## t-zirconium oxide, biaxial ε_∥ = +3%, (001) plane
DFT-PBE results
average volume per atom: 12.1 Å3/atom
measured: unstrained ZrO2 (P42/nmc): volume = 11.13 Å³/atom (diffraction)

## In4BaSi3 (space group P4/mmm), +1.6% strain applied along the [100] axis
DFT-PBE results
average volume per atom: 26.4 Å3/atom

## WTa2CN2 (space group Amm2), biaxial ε_∥ = +2.4%, (100) plane
DFT-PBEsol results
average volume per atom: 11.0 Å3/atom

## RuPt (space group P4/mmm), +1.6% biaxial strain in the (001) plane
DFT-r2SCAN results
average volume per atom: 14.6 Å3/atom

## CoGa2O4 (cobalt gallate) (space group Fd-3m)
PBE+U results
average volume per atom: 10.8 Å3/atom

## ordered Hf0.4Ti0.6N (space group R-3m)
DFT-PBE results
average volume per atom: 10.5 Å3/atom

## ordered Ta0.5Nb0.5WMo (space group Amm2), biaxial ε_∥ = +0.8%, (100) plane
DFT-PBEsol results
average volume per atom: 16.3 Å3/atom

## InNbO4 (indium niobate) (space group Cmmm), 15 GPa
CHGNet 0.3.0 (machine-learned potential) results
average volume per atom: 11.9 Å3/atom
measured: InNbO4 (P2/c) at ambient pressure: volume = 11.96 Å³/atom (diffraction)

## fcc iron (space group Fm-3m)
MACE-MPA-0 (machine-learned potential) results
remark: not the ground state
average volume per atom: 10.3 Å3/atom
measured: volume = 11.58 Å³/atom (diffraction)

## ReSnS2Se2 (space group P3m1)
rev-vdW-DF2 results
average volume per atom: 21.9 Å3/atom

## rutile manganese difluoride
PBE+U results
average volume per atom: 13.6 Å3/atom
measured: volume = 13.10 Å³/atom (diffraction)

## ordered HfSe1.5Te0.5 (space group Pm)
PBE+D3(BJ) results
average volume per atom: 25.5 Å3/atom